r²SCAN gives rhombohedral NiBaF6 [R-3m, rhombohedral] (+4.5% biaxial strain in the (0001) plane) (remark: doubtful) a hole mass (harmonic mean over directions) of 5.843 m_e.
HSE predicts that Pd2VMo2Se10 [P-3m1] has a density of states within about 0.4 eV of the Fermi level of 0.335 states/eV per atom, a spin polarisation near the Fermi level of 29.75 % and a largest spin moment on one atom of 1.789 μB.
SevenNet-0+D3(BJ) (machine-learned potential) predicts that Hg4Sn4PNAs6 [P1] (remark: without LO-TO splitting) has a highest zone-center phonon frequency of 436 cm-1.
HSE predicts that Nb6Ti7 [R-3m] (on the lattice of Nb6Mn7) has a calculated band gap of 0.0 eV.
r²SCAN predicts that In3Ga2AsSb4 [R3m] (-0.5% biaxial strain in the (0001) plane) has a lattice constant a of 4.432 Å, a lattice constant c of 54.81 Å, a density of 5.587 g/cm³, a mean distance to the nearest neighbour of 2.663 Å, a shortest distance from As to its first shell of neighbours of 2.462 Å and a longest distance from As to its first shell of neighbours of 2.691 Å.
GGA-PBEsol gives orthorhombic Cu2O [Imma, orthorhombic] (-0.5% biaxial strain in the (010) plane) a volume of 12 Å³/atom. Experiment gives unstrained Cu2O (Pn-3m) a volume of 12.96 Å³/atom (diffraction).
GGA-PBEsol predicts that K2Ta2Se3S [P3m1] has a hole mass (harmonic mean over directions) of 0.504 m_e, a shear modulus (Hill average) of 45.26 GPa, a Young's modulus (Hill average) of 111.7 GPa, an elastic constant C11 of 133.2 GPa and an elastic constant C12 of 41.91 GPa.
r²SCAN gives CaC2 [I4/mmm] (at 6 GPa) a calculated smallest direct gap of 2.365 eV.
GGA-PBEsol predicts that RuCo4Ni3 [Pmmm] has a formation energy of 0.1 eV/atom.
GGA-PBEsol predicts that tetragonal Fe2Ba2O5 [P4/mmm, tetragonal] (spins 90° spiral) has a mean distance to the nearest neighbour of 2.105 Å.
r²SCAN predicts that trigonal AgCu4Ir [P3m1, trigonal] has a formation energy of 0.1 eV/atom.
MACE-MPA-0 (machine-learned potential) gives ScHf5 [Cm] (at 1 GPa) a volume of 22 Å³/atom.
GGA-PBEsol gives tetragonal SnNa2BrI3 [I4mm, tetragonal] (at 3 GPa) a volume of 36 Å³/atom.
HSE gives tetragonal TiCu2MgSe4 [I-4, tetragonal] a volume of 23 Å³/atom.
OFR2 predicts that monoclinic CrZrSe4 [P2/m, monoclinic] has a net magnetic moment of 0.4 μB/atom.
rVV10 gives monoclinic ZrPt4STe9 [Cm, monoclinic] a density of states within about 0.4 eV of the Fermi level of 0.337 states/eV per atom.